Computed values

[DFT-LDA] Pb2SeO4F2 in C2/c: mean atomic volume = 14 Å3/atom
[r2SCAN meta-GGA] InAg2Sr2 in C2/c, #15: mean atomic volume = 28 Å3/atom
[r2SCAN meta-GGA] Cd2Pb2PAs3 in C2: mean atomic volume = 29 Å3/atom
[r2SCAN meta-GGA] BaSrTe2 in R-3m: mean atomic volume = 41 Å3/atom
[DFT (PBEsol)] AuVNb2 in P4/mmm, #123: mean atomic volume = 16 Å3/atom
[r2SCAN meta-GGA] Pd4Pt5 in Immm, #71: mean atomic volume = 15 Å3/atom
[MACE-MPA-0 (machine-learned potential)] LuHOSe in P2_1/m, #11: mean atomic volume = 16 Å3/atom
[PET-OMat-S (machine-learned potential)] MnMoSc2 in P4mm, #99: mean atomic volume = 18 Å3/atom
[DFT (PBEsol)] SrY3Pd4 in Cm (remark: doubtful: it relaxed to a cell whose proportions differ from the given one's by over 8%): mean atomic volume = 23 Å3/atom
[DFT (PBEsol)] Ti2NbTaCo4Si4 in Pmm2: mean atomic volume = 13 Å3/atom
[rev-vdW-DF2] ZrSnS2Te2 in C2/m: mean atomic volume = 26 Å3/atom
[DFT (PBEsol)] rubidium bisulfide in R3m, #160: mean atomic volume = 26 Å3/atom
[HSE06 hybrid DFT] ZrCuTlSe3 in Cmcm, #63: mean atomic volume = 24 Å3/atom
[PET-OMAD-S (machine-learned potential)] VWZr2C4 in R3m, #160: mean atomic volume = 11 Å3/atom
[DFT (PBEsol)] NbTiHf2N4 in R3m, #160: mean atomic volume = 11 Å3/atom
[DFT (PBEsol)] silver gallium disulfide in Pmn2_1, #31: mean atomic volume = 21 Å3/atom [measured: AgGaS2 (I-42d): volume = 21.30 Å³/atom (diffraction)]
[r2SCAN+rVV10] Pb4MgS2Se3 in R3m, #160: mean atomic volume = 26 Å3/atom
[PET-OMat-S (machine-learned potential)] SnAuAg2 in Cmcm, #63: mean atomic volume = 20 Å3/atom
[r2SCAN meta-GGA] Hf2FeLiO6 in R3, #146: mean atomic volume = 11 Å3/atom
[DFT (PBEsol)] MoW4Si10 in C2/m, #12: mean atomic volume = 13 Å3/atom
[DFT (PBEsol)] Ga6P2As3Sb in Cm, #8: mean atomic volume = 23 Å3/atom
[rVV10] Sc2YH3I6 in Cm, #8: mean atomic volume = 25 Å3/atom
[r2SCAN+D3(BJ)] InGaSe2 in P3m1: mean atomic volume = 27 Å3/atom
[MACE-MPA-0 (machine-learned potential)] HfCu2Se3 in C2/m, #12: mean atomic volume = 22 Å3/atom